formula, symmetry, case, experiment, method, remark, result
monoclinic CaS2 (calcium disulfide), "C2/c, no. 15", -, -, HSE06, -, calculated smallest direct gap 2.414 eV
monoclinic C26H16Te2, "P2/c, no. 13", -, -, vdW-DF-cx, -, calculated smallest direct gap 2.237 eV
hexagonal CsBrCl2 (cesium dichlorobromide), "P63/mmc, no. 194", "(0001) biaxial strain, ε = +2%", -, HSE06, -, calculated smallest direct gap 4.026 eV
Sr2CdF6, Cmce, -, -, evGW0@r2SCAN, -, calculated smallest direct gap 8.372 eV
tetragonal Cs2Ba2AsSb, "P4mm, no. 99", -, -, HSE06, -, calculated smallest direct gap 1.618 eV
hexagonal SiGe, "P-6m2, no. 187", "(10-10) plane strained biaxially by +1.5%, remaining dimensions unchanged", -, PBEsol, -, calculated smallest direct gap 0.491 eV
monoclinic SnGeSeTe, "Pm, no. 6", "(001) biaxial strain, ε = +1.5%", -, rev-vdW-DF2, -, calculated smallest direct gap 0.577 eV
orthorhombic CaSnS3, "Cmcm, no. 63", -, "CaSnS3 (orthorhombic, Pnma): band gap 1.72 eV (film)", HSE06, -, calculated smallest direct gap 1.465 eV
rhombohedral Sc2GeO4, "R-3m, no. 166", pressure: 3 GPa, -, HSE06, -, calculated smallest direct gap 3.214 eV
monoclinic C20H12I2N4O4, "Cc, no. 9", -, -, HSE06+D3(BJ), doubtful: the cell isn't fully relaxed, calculated smallest direct gap 2.147 eV; hole mass (harmonic mean over directions) 1.459 m_e
monoclinic Ba2SnTe3, "C2/c, no. 15", "(001) biaxial strain, ε = -1.5%", -, GLLB-SC, -, calculated smallest direct gap 2.854 eV
triclinic C10H12N2O8S2, "P-1, no. 2", pressure: 2 GPa, -, r2SCANh, -, calculated smallest direct gap 4.866 eV
triclinic C14H12N2O4, "P-1, no. 2", "(001) biaxial strain, ε = +0.8%", -, r2SCAN+rVV10, -, calculated smallest direct gap 3.110 eV
hexagonal FeN3O3Br, "P63mc, no. 186", -, -, DD-r2SCANH, -, calculated smallest direct gap 4.077 eV
orthorhombic Pd3ZnO6, "Cmmm, no. 65", "ε_[010] = -1%, uniaxial", -, PBEsol, -, calculated smallest direct gap 0.283 eV
Rb4ZrTiBi4, I222, -, -, DD-RSH-CAM, -, calculated smallest direct gap 0.709 eV
monoclinic C4H10Se, "P21, no. 4", pressure: 1 GPa, -, HSE06+D3(BJ), -, calculated smallest direct gap 4.633 eV; hole mass (harmonic mean over directions) 3.235 m_e
chalcopyrite copper gallium telluride, "I-42d, no. 122", -, "band gap 1.23 eV (chalcopyrite); CuGaTe2 (I-42d): hole mass 0.65 m_e (powder, doped, 300 K, density-of-states mass from measured Seebeck and Hall data)", HSE06, -, calculated smallest direct gap 1.324 eV; hole mass (harmonic mean over directions) 0.222 m_e
SeOH2, Pca21, -, -, TASK, -, calculated smallest direct gap 3.475 eV
Li2Ga2SiS6, Cc, -, -, HSE06, -, calculated smallest direct gap 3.659 eV; hole mass (harmonic mean over directions) 0.907 m_e
chalcopyrite ZnSiAs2, I-42d, +2.4% uniaxial strain along [001], "unstrained ZnSiAs2 (chalcopyrite, I-42d): smallest direct gap 2.13 eV (298 K)", HSE06, -, "calculated smallest direct gap 2.033 eV; hole mass (harmonic mean over directions) 0.193 m_e; energy relative to the unstrained cell 3.159 meV/atom; uniaxial stress, positive in tension 2.073 GPa"
trigonal BaMgAg2Ta2O8, "P-3, no. 147", -, -, B1WC, -, calculated smallest direct gap 3.964 eV
rhombohedral BeHg3S4, "R3m, no. 160", -, -, r2SCAN, -, calculated smallest direct gap 0.364 eV
BaSrYNbO6, I-4, -, -, LAK, -, calculated smallest direct gap 3.946 eV
orthorhombic Al5As4Sb, "Imm2, no. 44", "(001) plane strained biaxially by +3.6%, remaining dimensions unchanged", -, TASK, -, calculated smallest direct gap 2.014 eV
monoclinic HfZrTi2S4Se4, "C2/m, no. 12", pressure: 4 GPa, -, HISS, -, calculated smallest direct gap 0.481 eV
tetragonal K2TeCl4Br2, "I4/mmm, no. 139", -, -, DD-RSH-CAM, -, calculated smallest direct gap 4.433 eV
trigonal CaPAsO6, "P312, no. 149", same cell size and shape as CaSbAsO6, -, PBEsol, -, calculated smallest direct gap 2.417 eV
monoclinic Mo4S2Te3Se3, "Pm, no. 6", -, -, N12-SX, -, calculated smallest direct gap 1.515 eV
Cd2Hg2ZnSe3S2, Cm, "+2% biaxial strain in the (100) plane, other dimensions held", -, HSE06, -, "calculated smallest direct gap 0.928 eV; energy relative to the unstrained cell 7.457 meV/atom; mean in-plane stress, positive in tension 2.322 GPa"
C26H17F2NO4, P-1, -, -, DD-r2SCANH, -, calculated smallest direct gap 5.223 eV
orthorhombic BaYAgSe3, "Cmcm, no. 63", "(001) biaxial strain, ε = -2%", -, HSE06, -, calculated smallest direct gap 2.420 eV